Simulation summary

| compound | space group | case | method | remark | result | measured |
|---|---|---|---|---|---|---|
| NbO<sub>4</sub>Y | Cmmm, No. 65 | - | mBJ | - | calculated minimum direct band gap 3.340 eV | NbO4Y (C2/c): band gap = 4.4 eV (transmittance) |
| Li<sub>2</sub>O | Pn-3m, No. 224 | - | vdW-DF-cx | without LO-TO splitting | highest Γ-point phonon frequency 738 cm^-1 | Li2O (antifluorite, Fm-3m): highest zone-centre phonon = 520 cm⁻¹ (powder, Raman spectroscopy) |
| BiFeO3 | Pm-3m | - | PBEsol+U | - | calculated VBM–CBM gap 0.00 eV | - |
| In<sub>6</sub>S<sub>5</sub>Te | - | 2D form, uniaxially strained by -1.5% along a shortest lattice vector | r2SCAN+rVV10 | doubtful | E<sub>vac</sub> − E<sub>CBM</sub> 4.15 eV | - |
| InS<sub>2</sub>Tl-III | - | biaxially strained by +2% in the (11-20) plane | PBEsol | - | strain energy 4.764 meV/atom; ⟨σ<sub>∥</sub>⟩ (tension positive) 1.811 GPa | - |
| ordered W<sub>0.5</sub>Mo<sub>0.5</sub>Te<sub>2</sub> | Pmmn, No. 59 | - | rVV10 | - | a-axis length 3.599 Å; unit cell dimension b 14.23 Å; c lattice constant 6.235 Å; crystal density 8.216 g/cm3; mean distance to the closest neighbouring atom 2.766 Å; shortest center-to-vertex distance in the Mo coordination polyhedron 2.765 Å | - |
| GeNb<sub>3</sub>Ru<sub>3</sub>Si<sub>2</sub>Sn | Pm, No. 6 | - | r2SCAN | - | density of states N(E) averaged over approximately E<sub>F</sub> ± 0.2 eV 0.493 states/eV per atom | - |
| tausonite (O<sub>3</sub>SrTi) | - | -3% axial strain in the [111] direction | LDA | - | volume per atom 11.3 A^3/atom | unstrained O3SrTi (Pm-3m): volume = 11.91 Å³/atom (diffraction) |
| In<sub>2</sub>Se<sub>4</sub>Zn | I-4, No. 82 | biaxially strained by -1% in the (001) plane | PBEsol | without LO-TO splitting | highest Γ-point phonon frequency 220 cm^-1 | - |
| Sn2Si | Imma | - | SCAN | - | density of states N(E) averaged over approximately E<sub>F</sub> ± 0.2 eV 0.068 states/eV per atom | - |
| ordered Sc<sub>0.5</sub>In<sub>0.5</sub>N | P3m1, No. 156 | - | PBE0 | - | calculated VBM–CBM gap 3.00 eV | - |
| AlP<sub>5</sub>Sb<sub>4</sub> | R3m, No. 160 | - | HSEsol | - | calculated VBM–CBM gap 0.58 eV | - |